DFT results

Crystal  Symmetry  Case  Method  Remark  Result  observed
manganese zinc sulfide (MnZnS$_{2}$)  Cm  (001)-plane biaxial strain: -0.75%  PBEsol  -  cell volume per atom 19.4 Å3/atom  -
Cs2MnSnTe4  Fddd  +3.6% uniaxial strain along [010], other dimensions held  PBE  -  electron effective mass m* 0.37 m₀  -
SnGeSi2O8  P3  -  PBE  -  theoretical direct band gap 3.314 eV  -
lead tin hafnium sulfide (Pb$_{2}$SnHfS$_{6}$)  Amm2  -  MACE-MPA-0 (machine-learned potential)  doubtful: it relaxed to a cell whose proportions differ from the given one's by over 8%  lowest optical phonon frequency at Γ (imaginary shown as negative) -51.50 cm^-1  -
rock-salt sodium fluoride  -  -  optB88-vdW  -  G$_{H}$ 34.05 GPa; Young's modulus E in the Hill approximation 83.03 GPa; elastic constant C$_{11}$ 112.0 GPa; elastic constant C$_{12}$ 17.96 GPa; elastic constant C$_{44}$ 27.38 GPa  shear modulus = 31.2 GPa (isotropic average of measured elastic constants), Young's modulus = 79.01 GPa (single crystal), C11 = 97.3 GPa (298 K, ultrasonic pulse superposition), C12 = 22.9 GPa (4.2 K), C44 = 27.94 GPa (300 K)
Fe1 O3 Sb1  R3m  +0.75% uniaxial deformation along [0001]  r2SCAN  -  harmonic average of the effective mass of holes over crystal directions 1.404 m₀; largest atomic spin magnetic moment 3.976 μB; strain energy per atom 0.204 meV per atom; uniaxial tensile stress (negative in compression) 0.912 GPa  -
bismuth ruthenium iron oxide (Bi$_{2}$RuFeO$_{6}$)  R3  -1.6% uniaxial deformation along [0001]  PBE  -  theoretical band gap 0.00 eV  -
cubic zirconium(IV) carbide  -  -  LDA  -  electronic density of states near the Fermi level (within about 0.2 eV) 0.154 states/eV per atom; mean Fermi speed 5.573 10⁵ m/s  -
iron cobalt nickel silicide (Fe$_{2}$Co$_{6}$NiSi$_{3}$)  I4/mmm  +1% uniaxial deformation along [100]  MACE-MPA-0 (machine-learned potential)  -  strain energy per atom 0.661 meV per atom; uniaxial tensile stress (negative in compression) 1.985 GPa  -
lead germanide (PbGe$_{7}$)  Pmm2  -  PBE  -  E$_{form}$ 0.09 eV/atom  -
omega-titanium  -  +3% (10-10) biaxial strain, out-of-plane dimension fixed  r2SCAN  -  electronic density of states near the Fermi level (within about 0.2 eV) 0.851 states/eV per atom; strain energy per atom 26.44 meV per atom; avg. in-plane stress (+ = tension) 7.736 GPa  -
lithium tungsten selenide (LiW$_{6}$Se$_{8}$)  R-3  -  GFN1-xTB (tight binding)  -  incompressibility 61 GPa  -
magnesium zinc tin oxide (MgZnSn$_{2}$O$_{6}$)  R3  -  PBEsol  -  cell volume per atom 11.4 Å3/atom  -
NiH (nickel monohydride)  P4$_{2}$/mmc  -  PBEsol  -  mass density 7.339 g/cm^3; mean distance to the closest neighbouring atom 1.641 angstrom; lattice parameter a 2.584 angstrom; unit cell dimension c 4.045 angstrom; average of the 4 shortest interatomic distances from the Ni site 1.641 angstrom  -
Ba2CaWO6  I4/m  -  PET-OMAD-S+D3(BJ) (machine-learned potential)  -  cell volume per atom 14.3 Å3/atom  volume = 14.81 Å³/atom (diffraction)
hafnium zirconium nitride (HfZr$_{4}$N$_{5}$)  C2/m  -  MACE-MPA-0 (machine-learned potential)  -  incompressibility 255 GPa  -
indium gallium yttrium nitride (In$_{2}$GaYN$_{4}$)  Pm  -  HSE06@PBE  -  theoretical band gap 1.65 eV  -
S4 Se4 Sn3 Ti1  Cm  -  PET-OMAD-S (machine-learned potential)  -  cell volume per atom 23.7 Å3/atom  -
Mn-Fe compound MnFe  P4/mmm  -  PBEsol  doubtful: the run may have ended in a false, metastable or unconverged electronic or spin state  mass density 9.125 g/cm^3; mean distance to the closest neighbouring atom 2.425 angstrom; lattice parameter a 2.425 angstrom; unit cell dimension c 3.429 angstrom; average of the 12 shortest interatomic distances from the Mn site 2.425 angstrom  -
Mg2 S3 Se1 Zn2  P3m1  lattice parameters set to Cd$_{2}$Zn$_{2}$S$_{3}$Se values  LDA  -  theoretical band gap 1.47 eV  -
hafnium titanium vanadium silicide (HfTiV$_{2}$Si$_{4}$)  Pmmm  -  r2SCAN  doubtful: it includes the strain energy of another functional's geometry  E$_{form}$ -0.35 eV/atom  -
VBr$_{2}$ (vanadium dibromide)  P-3m1  -  rSCAN  not the ground state  net spin moment 1.00 Bohr magnetons per atom  -
rock-salt scandium(III) nitride  -  -  LDA  -  cell volume per atom 10.9 Å3/atom  volume = 10.94 Å³/atom (diffraction)
S1 Se1 Sn1  -  nanosheet  HSE06  -  VBM depth below vacuum 6.63 eV  -